[PBEsol] Fe₃S [I4̄, No. 82]: net magnetic moment μ = 1.38 Bohr magnetons per atom
[PET-OMAD-S (machine-learned potential)] Cu₂HgSnTe₄ [I4̄2m, No. 121], Si_Te defect, 1 out of 16: ΔE_sub = 1.26 eV
[r2SCAN] iron monoaluminide (FeAl) [Imma, No. 74]: formation energy per atom = -0.22 eV per atom; vs experiment: FeAl (Pm-3m): formation enthalpy = -50 kJ/mol (thermochemical measurement)
[HSE06] C₂Ti₃Zr [P3̄m1, No. 164], N_C defect (next to 6 Ti), 1 out of 12: ΔE_sub = -1.87 eV
[HSE06] AlFeLi₂O₄ [Pmn2₁, No. 31]: computed maximum bandgap in the neighbourhood of the Fermi energy = 4.544 eV, computed occupied-unoccupied gap = 4.544 eV, largest local magnetic moment (spin contribution) = 4.129 μ_B
[PET-OMAD-S (machine-learned potential)] AlInScY [P4mm, No. 99], Ga_In defect, 1 out of 8: ΔE_sub = -0.16 eV
[PBEsol] CdHgSeTe [Pmc21], (110) surface, 7.7 Å film: surface energy per unit area = 0.19 J/m^2
[r2SCAN] AgCuSn₈ [C222, No. 21] (remark: doubtful): modulus of rigidity (Hill average) = 17.63 GPa, E_Hill = 47.86 GPa, Poisson's ratio (Voigt–Reuss–Hill average) = 0.357, longitudinal wave speed c_L in a polycrystal = 3.258 km/s, aggregate shear-wave velocity V_S = 1.535 km/s, θ_D from elastic constants = 176.2 K
[PBEsol] Rh₃Sc₂Sn₂ [R3m, No. 160], Si_Sn defect (11-fold site), 1 out of 8: average DOS within approximately ±0.4 eV of the Fermi level = 0.443 states/eV per atom
[r2SCAN] Ca₅S₆Sr [C2/m, No. 12], As_S defect (site 2 of 2), 1 out of 24: net spin magnetisation per cell = 1 μ_B
[DD-RSH-CAM] Ba₃O₆Se [R3̄, No. 148], Sr_Ba defect (6-fold site), 1 out of 9: computed maximum bandgap in the neighbourhood of the Fermi energy = 6.222 eV, computed occupied-unoccupied gap = 6.222 eV
[PBEsol] HfScZnAl3 [R3m]: average DOS within approximately ±0.4 eV of the Fermi level = 0.621 states/eV per atom, formation energy referenced to the R3̄m phases of Sc₂ZnAl₃ and Hf₂ZnAl₃ = 19.61 meV/atom